First-principles data

Crystal	Symmetry	Case	Method	Remark	Result	experiment
L12 TiZn3	No. 221	-	PET-OMAD-S (machine-learned potential)	-	speed of sound (longitudinal, polycrystalline) 4.723 km/s; aggregate shear-wave velocity VS 2.632 km/s; θD from the mean sound velocity 359.4 K	-
trigonal Ag2O	No. 164	at the lattice parameters of Ti2O	PBEsol	-	calculated band gap 0.00 eV	Ag2O (Pn-3m): band gap = 1.46 eV (p-type)
GaAl2BN4	I-42m	-0.8% biaxial strain in the (100) plane	PBEsol	-	c lattice constant 8.253 Å; density ρ 4.261 g/cm³; mean NN distance 1.716 Å; shortest Ga nearest-neighbour distance 1.968 Å; first-shell Ga bond distance (max.) 1.968 Å; relative change in the (100) interplanar spacing 0.750 %	-
tetragonal B2SbP	No. 115	-	MS2	-	calculated band gap 0.89 eV	-
Na2IBr	P4/mmm	-	LDA	-	G_VRH 12.25 GPa; Young's modulus (Voigt–Reuss–Hill average) 31.25 GPa; largest normal-mode wavenumber at the simulation cell's Brillouin-zone center 188.2 cm-1; energy of mixing ΔE_mix (reference states: NaI and NaBr, both in space group Fm-3m) 24.00 meV/atom; Poisson's ratio (Hill) 0.275; speed of sound (longitudinal, polycrystalline) 3.226 km/s	-
zinc-blende GaAs	F-43m	-	PBEsol	without LO-TO splitting	ω_max(Γ) 263 cm-1	highest zone-centre phonon = 269.1 cm⁻¹ (polycrystal, 295 K, micro-Raman)
wurtzite CdS	P63mc	-	PBEsol	-	calculated Eg (direct) 1.086 eV	band gap = 2.42 eV (bulk)
trigonal HgCd2S3	No. 156	-	GLLB-SC	-	electron effective mass 0.11 m0	-